Calculated properties

Formula; Symmetry; System; measured; Method; Cell volume per atom [Å³/atom]
Ti3O; R-3c; -; Ti3O (P-31c): volume = 13.72 Å³/atom (diffraction); GFN1-xTB (tight binding); 14.0
CsPbSb; P3m1, trigonal; -; -; HSEsol; 41.3
MgY3N; Pm-3m, cubic; -1.5% biaxial strain in the (001) plane; -; DFT (PBEsol); 22.0
CsRbTe; F-43m, cubic; -; -; MS1; 57.8
GaAl3N4; R-3m, rhombohedral; -1.5% uniaxial strain along [1-100]; -; PET-OMat-S (machine-learned potential); 8.7
Zn2PBr; I-42d, tetragonal; -1.5% uniaxial strain along [001]; -; r²SCAN+D3(BJ)-ATM; 23.0
Sc2CS; R3m, rhombohedral; +2% biaxial strain in the (0001) plane; -; r2SCAN meta-GGA; 16.0
rutile SnO2; P42/mnm; +0.75% biaxial strain in the (100) plane; unstrained SnO2 (P42/mnm): volume = 11.91 Å³/atom (diffraction); DFT (PBEsol); 12.3
Zn5Se4Te; R3m, rhombohedral; -; -; vdW-DF-cx; 24.5
IrGa2; Fm-3m, cubic; -; IrGa2 (Cmcm): volume = 15.32 Å³/atom (diffraction); AM05+SOC; 16.8
CdHg3ZnS5; R3m; at 2 GPa; -; r²SCAN50; 23.3
CsKCd2SPo2; Cm; +2.4% biaxial strain in the (001) plane; -; r2SCAN meta-GGA; 38.4
Sc2Au2CuAg; I4/mmm, tetragonal; -; -; PET-MAD-S 1.6 (machine-learned potential); 17.7
Cu2NiSn; P4/mmm; -; Cu2NiSn (Fm-3m): volume = 13.26 Å³/atom (diffraction); MACE-MPA-0 (machine-learned potential); 13.9
W2AlC; Cm, monoclinic; -; -; r²SCAN+SOC; 13.0
Hf2RhAl3; R-3m, rhombohedral; -; -; DFT (PBEsol); 16.4
SrMg2P2; P-3m1; +0.8% uniaxial strain along [0001]; -; DFT (PBEsol); 22.9
Ca3PBr3; Pm-3m, cubic; -; -; DFT-LDA; 26.5
Cu2GaBS4; I-4, tetragonal; +3% uniaxial strain along [100]; -; HSE06 hybrid DFT; 16.7
rock-salt CdO; -; -0.8% uniaxial strain along [001]; unstrained CdO (Fm-3m): volume = 12.95 Å³/atom (diffraction); r²SCAN+D3(BJ); 12.9
SrPdCuGe2; I-4m2; at 4 GPa; -; HSE06 hybrid DFT; 18.5
Ta2Ti2CN; P-3m1, trigonal; -; -; DFT (PBEsol); 12.9
BaZnAlSi2; I-4m2, tetragonal; -; -; PET-MAD-S 1.6 (machine-learned potential); 20.8
BaAl2O4; Ama2, orthorhombic; -; BaAl2O4 (P6322): volume = 14.82 Å³/atom (diffraction); AM05; 15.0
Cd4S2SeTe; R3m; +1.5% uniaxial strain along [1-100]; -; r2SCAN meta-GGA; 28.6
YMn2Ge2; I4/mmm, tetragonal; -; -; DFT (PBEsol); 16.1
ZnY2ScC; P4/mmm, tetragonal; -; -; PET-MAD-S 1.6 (machine-learned potential); 21.5
CsHO; Cmc21, orthorhombic; -; -; r2SCAN meta-GGA; 18.5
1T-TiTe2; -; -; volume = 26.76 Å³/atom (diffraction); rev-vdW-DF2; 26.5
CrB-type NiB; -; -; volume = 8.02 Å³/atom (diffraction); vdW-DF-cx; 8.0
AgAlSeTe; Cc; -; -; r²SCAN+SOC; 27.6
NaBrCl2; R-3m, rhombohedral; -; -; vdW-DF-cx; 26.0